DFT results

crystal, space group, experiment, functional, net magnetic moment [μB/atom]
VFe, C2/c, VFe (Pm-3m): saturation moment per atom 0.41 μB (saturation magnetisation), DFT-LDA, 0.50